Calculated properties

Task: estimate the HSE result for CdNaP (space group P6₃/mmc).
Answer: calculated smallest direct gap 0.976 eV

Q: What does HSEsol+SOC give for strontium yttrium oxide (SrY₂O₄) (space group Cmcm)?
A: The calculated smallest direct gap is 4.668 eV.
In the lab, SrY2O4 (Pnma) shows a band gap of 6.1 eV (vacuum-ultraviolet reflectance).

Q: What does HSE give for InFrO₂ (space group I4̄2d) (+2% uniaxial strain along [100], other dimensions held)?
A: The calculated smallest direct gap is 3.008 eV.

Q: What does HISS+SOC give for PbZnK₂O₄ (space group P2/m)?
A: The calculated smallest direct gap is 3.782 eV, the hole mass (harmonic mean over directions) is 1.284 m_e, the shear modulus (Hill average) is 43.92 GPa, the Young's modulus (Hill average) is 115.0 GPa, the Poisson's ratio (Hill average) is 0.309 and the longitudinal speed of sound in a polycrystal is 5.069 km/s.